Simulation summary

1. NaHS [#5]: PBEsol cell volume per atom 21.8 A^3/atom
2. Cu4P [#87]: SOGGA (remark: without LO-TO splitting) highest-frequency Γ mode without LO–TO splitting 237 cm-1
3. LiSmS2 [R-3m], +2.25% shear strain between [0001] and [11-20]: HISS highest spin moment of any atom 4.998 Bohr magnetons
4. Pt2B [#123]: PBEsol+SOC density of states within about 0.4 eV of the Fermi energy 0.312 states/eV per atom
5. Cu5Ga [Cmmm], -1% biaxial strain in the (001) plane: LDA density of states within about 0.2 eV of the Fermi energy 0.301 states/eV per atom
6. LiCaAs [P-6m2]: PBEsol B_0 45 GPa
7. AlZnCa [#216]: MS1 heat of formation -0.05 eV per atom
8. Cd2Zn3BeS4Se2 [#1]: r2SCAN electron effective mass m* 0.19 m₀
9. AlGaLi2O4 [#82]: HSE06 theoretical direct band gap 6.058 eV
10. AlGaHf [#129]: vdW-DF-cx heat of formation -0.42 eV per atom
11. ScCa2O3 [#71]: LDA cell volume per atom 12.0 A^3/atom
12. TaRhPtZn [I-4m2]: HSE06 density of states within about 0.2 eV of the Fermi energy 0.099 states/eV per atom, modulus of rigidity (Hill average) 93.04 GPa, isotropic Young's modulus in the Voigt–Reuss–Hill (VRH) scheme 247.4 GPa, c11 294.5 GPa, c12 219.4 GPa, c13 189.2 GPa
13. GaHg2CuTeS3 [#1]: r²SCAN+SOC heat of formation -0.42 eV per atom
14. scheelite-type SrMoO4 [I41/a]: r²SCAN+D3(BJ)-ATM (remark: without LO-TO splitting) highest-frequency Γ mode without LO–TO splitting 905 cm-1 [experiment: highest zone-centre phonon = 887 cm⁻¹ (powder, Raman)]
15. Pb2Au2LiNaTe4 [#3]: optB88-vdW cell volume per atom 31.8 A^3/atom
16. PbTi2Zr2Sb [#107]: PBEsol (remark: without LO-TO splitting) highest-frequency Γ mode without LO–TO splitting 293 cm-1